At the PBEsol level, BaMgAg2P2O8 [P-3, trigonal] shows a mean atomic volume of 12.4 Å3/atom.

According to GFN1-xTB (tight binding), CV2 [P-3m1, trigonal] (-1% biaxial strain in the (11-20) plane) has a mean atomic volume of 10.7 Å3/atom. Measurements on unstrained CV2 (Pbcn) find a volume of 10.99 Å³/atom (diffraction).

At the PBEsol level, Zr2O [P-3m1, trigonal] shows a mean atomic volume of 15.7 Å3/atom.

According to PET-OMAD-S (machine-learned potential), NaC9H7O7 [P-1] (-0.5% uniaxial strain along [001]) has a mean atomic volume of 10.2 Å3/atom. Experiment gives unstrained NaC9H7O7 (P-1) a volume of 10.08 Å³/atom (296 K, diffraction).

At the rMS-RPBEl level, In4N2PAs [Pmm2, orthorhombic] (at 4.5 GPa) shows a mean atomic volume of 20.2 Å3/atom.

According to PET-OMat-S (machine-learned potential), MoRu2Al6 [Fmmm, orthorhombic] has a mean atomic volume of 14.5 Å3/atom.

At the PBEsol level, Sr4Tl2Ge2BiAs [Pm, monoclinic] shows a mean atomic volume of 31.7 Å3/atom.

At the rSCAN level, Ba2LaTaO6 [R-3, rhombohedral] (at 6 GPa) shows a mean atomic volume of 15.5 Å3/atom.

At the r2SCAN level, SrNiSe3 [P63mc, hexagonal] shows a mean atomic volume of 23.2 Å3/atom.

At the vdW-DF3-opt1 level, SrCl2 [P63/mmc] shows a mean atomic volume of 23.9 Å3/atom. As measured, SrCl2 (Fm-3m) has a volume of 28.23 Å³/atom (diffraction).

At the rVV10 level, C6H6N2O5 [P21/c] shows a mean atomic volume of 9.9 Å3/atom. In the lab, C6H6N2O5 (P21/c) shows a volume of 10.14 Å³/atom (150 K, diffraction).

According to WC, Zr3Nb5Si8 [Pm, monoclinic] has a mean atomic volume of 16.0 Å3/atom.

According to PBEsol, In5Al2Sb7 [I-4m2] has a mean atomic volume of 33.0 Å3/atom.

At the r2SCAN level, Ba2InGaO5 [Cm, monoclinic] (+1% biaxial strain in the (001) plane) shows a mean atomic volume of 16.3 Å3/atom.

According to PET-OMat-S (machine-learned potential), SrCaAu2Si2 [P-3m1, trigonal] has a mean atomic volume of 23.6 Å3/atom.

At the rVV10 level, C12H18P2O5 [P1, triclinic] (at 1.5 GPa) shows a mean atomic volume of 8.5 Å3/atom.

According to r²SCAN+D3(BJ)-ATM, C5H5ClIP [P21/m] has a mean atomic volume of 16.3 Å3/atom.

At the MACE-MPA-0 (machine-learned potential) level, PbHfSe3 [Amm2, orthorhombic] shows a mean atomic volume of 29.1 Å3/atom.

According to PET-OMat-S (machine-learned potential), HfRh6Ga [P4/mmm, tetragonal] has a mean atomic volume of 14.8 Å3/atom.

At the r2SCAN level, Sn2CdS3 [Cmmm, orthorhombic] (Amm2 order) shows a mean atomic volume of 23.1 Å3/atom.

At the r2SCAN level, FeCo3Ni4 [Immm] (+0.8% biaxial strain in the (100) plane) shows a mean atomic volume of 10.8 Å3/atom.

At the HSE06 level, KTlCdSnS4 [I222] shows a mean atomic volume of 26.4 Å3/atom.

At the SevenNet-l3i5 (machine-learned potential) level, AcCuTeO6 [P312] shows a mean atomic volume of 13.9 Å3/atom.

At the HSE06 level, Mg5CuIn [P4/mmm, tetragonal] shows a mean atomic volume of 21.2 Å3/atom.